Simulation summary

When tetragonal Ni2FeMn3 [P4/mmm] is calculated with PBEsol, the unit-cell parameter a is 2.850 angstrom, the lattice constant c is 8.431 angstrom, the calculated density is 8.194 g/cm³, the mean nearest-neighbour (NN) spacing is 2.449 angstrom and the minimum atomic pair distance r_min is 2.428 angstrom.
When hexagonal Ga6AuCu5Mn6 [P-62m] (distant dopant pair) is calculated with PBEsol, the unit-cell parameter a is 7.169 angstrom, the lattice constant c is 10.60 angstrom and the minimum Au–Au separation is 5.298 angstrom.
When the point defect Ti_{Y} (site 2 of 2) in rhombohedral YGd3O6 [R-3] (1/4 substitution) is calculated with PBEsol, the unit-cell parameter a is 9.563 angstrom, the lattice constant c is 11.33 angstrom, the ⟨dNN⟩ (dopant site, 6-fold coordination) is 2.068 angstrom and the per-atom volume change ΔV/V0 is -1.943 %.
We ran r2SCAN on trigonal CoZr6Si2 [P31m] and found that its unit-cell parameter a is 7.526 angstrom and its lattice constant c is 3.522 angstrom.
We ran r2SCAN on rhombohedral Ta2Sr3O8 [R-3m] and found that its unit-cell parameter a is 5.939 angstrom and its lattice constant c is 20.08 angstrom.
When monoclinic Ba2SiSSe3 [P2_1/m] is calculated with HSE06, the unit-cell parameter a is 6.973 angstrom, the b is 7.051 angstrom, the lattice constant c is 9.136 angstrom and the angle between the a and c axes of the conventional cell is 108.5 deg.
When the point defect Hf_{Ti} in cubic TiSiO4 [F-43m] (12.5% Hf-doped) is calculated with HSE06, the unit-cell parameter a is 7.910 angstrom, the ⟨dNN⟩ (dopant site, 4-fold coordination) is 1.913 angstrom and the per-atom volume change ΔV/V0 is 1.558 %.
We ran r2SCAN on Pt substituting for Ir in IrNiCu2Al4 [Cmm2] (1 in 4) and found that its unit-cell parameter a is 5.189 angstrom, its b is 7.756 angstrom, its lattice constant c is 5.168 angstrom, its ⟨dNN⟩ (dopant site, 12-fold coordination) is 2.674 angstrom and its per-atom volume change ΔV/V0 is 0.448 %.
When orthorhombic Al2Ru3B2 [Cmmm] is calculated with r2SCAN, the unit-cell parameter a is 3.026 angstrom, the b is 17.62 angstrom and the lattice constant c is 2.922 angstrom.
When Ga substituting for Al (next to 12 Al) in CuAl4 [I4/mmm] (1 in 20) is calculated with r2SCAN, the unit-cell parameter a is 2.808 angstrom, the lattice constant c is 18.80 angstrom, the ⟨dNN⟩ (dopant site, 12-fold coordination) is 2.836 angstrom and the per-atom volume change ΔV/V0 is 0.274 %.
When a vanadium dopant on a Si site (site 2 of 4) in triclinic SiO2 [P1] (1/16 substitution) is calculated with PBEsol, the unit-cell parameter a is 4.944 angstrom, the b is 7.119 angstrom, the lattice constant c is 7.157 angstrom, the ⟨dNN⟩ (dopant site, 4-fold coordination) is 1.774 angstrom and the per-atom volume change ΔV/V0 is 1.702 %.
We ran r2SCAN on orthorhombic MgBa2P2 [Cmc2_1] and found that its unit-cell parameter a is 4.483 angstrom, its b is 16.98 angstrom and its lattice constant c is 8.052 angstrom.
We ran r2SCAN on orthorhombic PdNb8 [Fmmm] and found that its unit-cell parameter a is 4.624 angstrom, its b is 9.907 angstrom, its lattice constant c is 13.85 angstrom, its calculated density is 8.897 g/cm³, its mean nearest-neighbour (NN) spacing is 2.816 angstrom and its minimum atomic pair distance r_min is 2.799 angstrom.
When monoclinic AlMoTa2N2 [P2_1/m] is calculated with r2SCAN, the unit-cell parameter a is 5.949 angstrom, the b is 3.103 angstrom and the lattice constant c is 7.958 angstrom.
When the point defect Cl_{O} (5-fold site) in tetragonal WCuBa2O6 [I4/mmm] (1/24 substitution) is calculated with r2SCAN, the unit-cell parameter a is 5.621 angstrom, the lattice constant c is 8.834 angstrom, the mean dopant–nearest-neighbour distance is 2.397 angstrom and the per-atom volume change ΔV/V0 is 3.511 %.
When orthorhombic Ni2PtCo3Fe2 [Cmmm] is calculated with r2SCAN, the unit-cell parameter a is 7.331 angstrom, the b is 7.368 angstrom, the lattice constant c is 3.457 angstrom, the calculated density is 10.69 g/cm³, the mean nearest-neighbour (NN) spacing is 2.501 angstrom and the mean Fe–neighbor distance (12 nearest neighbors) is 2.548 angstrom.
When γ-Ge3N4 is calculated with r2SCAN, the unit-cell parameter a is 8.224 angstrom, the calculated density is 6.542 g/cm³, the mean nearest-neighbour (NN) spacing is 1.923 angstrom and the mean Ge–neighbor distance (4 nearest neighbors) is 1.960 angstrom. Measurements on Ge3N4 (Fd-3m) find a = 8.213 Å (powder, X-ray diffraction) and a density of 6.57 g/cm³ (γ, spinel).
When Hf2V3Fe [P63/mmc] is calculated with r2SCAN, the unit-cell parameter a is 5.192 angstrom, the lattice constant c is 7.940 angstrom, the calculated density is 10.13 g/cm³, the mean nearest-neighbour (NN) spacing is 2.617 angstrom and the minimum atomic pair distance r_min is 2.482 angstrom.
When the point defect Tl_{In} (site 2 of 2) in monoclinic In3Sc2YTe6 [C2/m] (1/9 substitution) is calculated with r2SCAN, the unit-cell parameter a is 7.472 angstrom, the b is 12.88 angstrom, the lattice constant c is 8.340 angstrom, the ⟨dNN⟩ (dopant site, 6-fold coordination) is 3.403 angstrom and the per-atom volume change ΔV/V0 is 0.354 %.
When the point defect Cd_{Cu} in cubic CuPt7 [Fm-3m] (1/4 substitution) is calculated with r2SCAN, the unit-cell parameter a is 7.837 angstrom, the ⟨dNN⟩ (dopant site, 12-fold coordination) is 2.820 angstrom and the per-atom volume change ΔV/V0 is 1.230 %.
We ran HSE06 on monoclinic SnSrS2 [Cm] and found that its unit-cell parameter a is 6.000 angstrom, its b is 5.949 angstrom, its lattice constant c is 6.008 angstrom, its calculated density is 4.189 g/cm³, its mean nearest-neighbour (NN) spacing is 2.719 angstrom and its angle between the a and c axes of the conventional cell is 91.57 deg.
We ran r2SCAN on tetragonal Ni4MgAs2 [P4_2/mnm] and found that its unit-cell parameter a is 7.131 angstrom and its lattice constant c is 3.657 angstrom.
When BaIrCu [C2/m] is calculated with r2SCAN, the unit-cell parameter a is 11.74 angstrom, the b is 4.444 angstrom, the lattice constant c is 6.158 angstrom, the calculated density is 8.874 g/cm³, the mean nearest-neighbour (NN) spacing is 2.708 angstrom and the angle between the a and c axes of the conventional cell is 113.7 deg.
We ran r2SCAN on orthorhombic Zn3SSeTe [Imm2] and found that its unit-cell parameter a is 4.062 angstrom, its b is 4.063 angstrom, its lattice constant c is 17.05 angstrom, its calculated density is 5.134 g/cm³, its mean nearest-neighbour (NN) spacing is 2.445 angstrom and its minimum atomic pair distance r_min is 2.381 angstrom.